First-principles data

Q: What does r2SCAN give for Si$_3$C [C2/m]?
A: The V/N is 14.9 Å³/atom.

Q: What does PBEsol give for InGa3Al2N6 [P-4m2]?
A: The V/N is 11.7 Å³/atom.

Q: What does r2SCAN give for TaCo2P2 [P-3m1]?
A: The V/N is 13.0 Å³/atom.

Task: estimate the HSE06 result for TaN [P$\bar{6}$2m].
Answer: V/N 11.3 Å³/atom
In the lab, TaN (P-62m) shows a volume of 11.34 Å³/atom (diffraction).